LaLuFe2O6 [R32] | HSE06 | magnetic moment per atom 1.00 μ_B/atom
Zr3MoCu2 [P4/mmm] | mBEEF (remark: doubtful: it includes the strain energy of another functional's geometry) | ΔHf -0.13 eV/atom
K2NaBr3 [Immm] | r2SCAN | directional harmonic mean hole mass ⟨1/mh*⟩⁻¹ 1.428 m_e | maximum zone-centre phonon frequency ω_max of the modelled cell 143.3 1/cm
Cd3HgS2Se2 [Pmm2] | HSE06 | ΔHf -0.65 eV/atom
potassium aurate(III) [Cmcm], (001) biaxial strain, ε = -0.75% | PET-OMAD-S (machine-learned potential) | average volume per atom 18.9 Å3/atom [expt.: unstrained KAuO2 (Pmmm): volume 15.75 Å³/atom (diffraction)]
GaSb2O4Br [P4/mmm] | LDA | directional harmonic mean hole mass ⟨1/mh*⟩⁻¹ 0.634 m_e
W2HfSi2C5 [P3m1] | rSCAN | density of electronic states g(E) within roughly 0.2 eV on either side of the Fermi level 0.507 states/eV per atom
TaNiSi [C2/m] | HSE06 | theoretical energy band gap 0.00 eV
BaRhAg2 [R-3m] | r²SCAN+SOC | ΔHf -0.06 eV/atom
magnesium metasilicate [R3c] | PBEsol | directional harmonic mean hole mass ⟨1/mh*⟩⁻¹ 1.759 m_e | G_VRH 149.3 GPa | aggregate Young's modulus Y (VRH) 369.3 GPa | second-order elastic constant C11 475.3 GPa | second-order elastic constant C12 158.7 GPa [expt.: MgSiO3 (Pnma): shear modulus 172.9 GPa (polycrystal, Brillouin scattering); MgSiO3 (phase not stated): Young's modulus 90 GPa (ceramic)]
aluminium niobate [I41md] | revPBE0 | theoretical lowest direct band-gap energy E_dir 4.477 eV
spinel CdIn2O4 [Fd-3m] | PBEsol+D3(BJ) | average volume per atom 13.9 Å3/atom [expt.: volume 13.75 Å³/atom (diffraction)]
In3BSbAs3 [Amm2] | r2SCAN | crystallographic density Dx 5.644 g/cc | nearest-neighbor distance averaged over all atoms 2.394 Å | unit-cell parameter a 4.159 Å | b 8.320 Å | c-axis lattice parameter 11.94 Å | ⟨d⟩ from the B site to its 4 NNs 2.304 Å
ordered HgS0.5Te0.5 [P-4m2], (001) biaxial strain, ε = +1% | HSE06 | E_strained − E_unstrained 0.752 meV/atom | avg. in-plane stress (+ = tension) 0.450 GPa
ordered Hg0.25Zn0.75Te [P3m1] | HSE06 | theoretical lowest direct band-gap energy E_dir 1.248 eV
NaSrTlCl6 [P312] | PBEsol | second-order elastic constant C33 19.00 GPa | second-order elastic constant C44 5.58 GPa | Voigt-Reuss-Hill Poisson ratio ν_VRH 0.342 | longitudinal wave velocity of the polycrystalline aggregate 2.708 km s⁻¹ | vt (polycrystal) 1.328 km s⁻¹ | Debye temperature ΘD from the average sound velocity 144.8 K
Co4Ni [Immm] | WC | density of electronic states g(E) within roughly 0.2 eV on either side of the Fermi level 1.143 states/eV per atom | spin polarization ratio near the Fermi energy -73.05 % | largest local spin magnetic moment μ_spin 1.708 μB
MgYNi2Bi2 [P-3m1] | PBEsol | second-order elastic constant C33 108.3 GPa | second-order elastic constant C44 27.95 GPa | Voigt-Reuss-Hill Poisson ratio ν_VRH 0.342 | longitudinal wave velocity of the polycrystalline aggregate 3.718 km s⁻¹ | vt (polycrystal) 1.821 km s⁻¹ | Debye temperature ΘD from the average sound velocity 225.6 K
In5Al2GaN8 [Cm] | HSE06 (remark: doubtful: it includes the strain energy of another functional's geometry) | ΔH_mix relative to In5Al3N8 (Cm) and In5Ga3N8 (Cm) 0.640 meV/atom
Ta3Ti2W [Cmmm] | r²SCAN+SOC | density of electronic states g(E) within roughly 0.2 eV on either side of the Fermi level 1.202 states/eV per atom
Cs2AgRhCl6 [P-3m1], +2% biaxial strain in the (10-10) plane, other dimensions held | HSE06 | theoretical energy band gap 2.62 eV
Ga5PAs3Sb [R3m] | HSE06 | theoretical energy band gap 0.51 eV
monoclinic wolframite-type CuWO4 [P2/c], +1% biaxial strain in the (010) plane | PET-OMat-S (machine-learned potential) (remark: not the ground state) | E_strained − E_unstrained 1.256 meV/atom | avg. in-plane stress (+ = tension) 1.766 GPa
RbNaZnO2 [C2/c] | PBEsol+D3(BJ) | electron effective mass m* 0.31 m_e
BaSrCa2P2O [I4mm], +1% axial strain along [001] at fixed cross-section | HSE06 | theoretical lowest direct band-gap energy E_dir 1.512 eV | E_strained − E_unstrained 0.684 meV/atom | uniaxial stress (+ tensile, − compressive) 0.871 GPa
CuCoP [F-43m] | PBEsol+DMFT | highest long-lived on-site d-electron moment in the paramagnetic (PM) phase 0.260 μB | largest instantaneous d-electron local moment 1.416 μB | quasi-particle mass in units of the bare band mass 1.379
SrCaTi2N4 [P4mm] | PBEsol (remark: without LO-TO splitting) | highest optical phonon frequency at Γ 824 1/cm
Ga2S2Te [I41md], +1.5% biaxial strain in the (110) plane | r2SCAN | out-of-plane strain ε⊥ for the (110) orientation -0.993 %
W2CoRh [Pmm2] | r2SCAN | crystallographic density Dx 15.92 g/cc | nearest-neighbor distance averaged over all atoms 2.651 Å | unit-cell parameter a 2.697 Å | b 4.344 Å | c-axis lattice parameter 4.715 Å | ⟨d⟩ from the Rh site to its 12 NNs 2.697 Å
carborundum [C2/m], -3.6% axial strain along [100] at fixed cross-section | HSE06 (remark: without LO-TO splitting) | highest optical phonon frequency at Γ 1063 1/cm [expt.: unstrained SiC (3-layer polytype, F-43m): highest zone-centre phonon 795 cm⁻¹ (Raman)]
TaTiN2 [Cmc21] | r2SCAN | electron-phonon coupling parameter 0.527 | mean free path of electrons at 300 K 3.054 nm
TiHf2B6 [P6/mmm] | PET-OMat-S (machine-learned potential) | G_VRH 233.5 GPa | aggregate Young's modulus Y (VRH) 529.6 GPa | second-order elastic constant C11 588.9 GPa | second-order elastic constant C12 47.69 GPa | second-order elastic constant C13 124.5 GPa | second-order elastic constant C33 410.5 GPa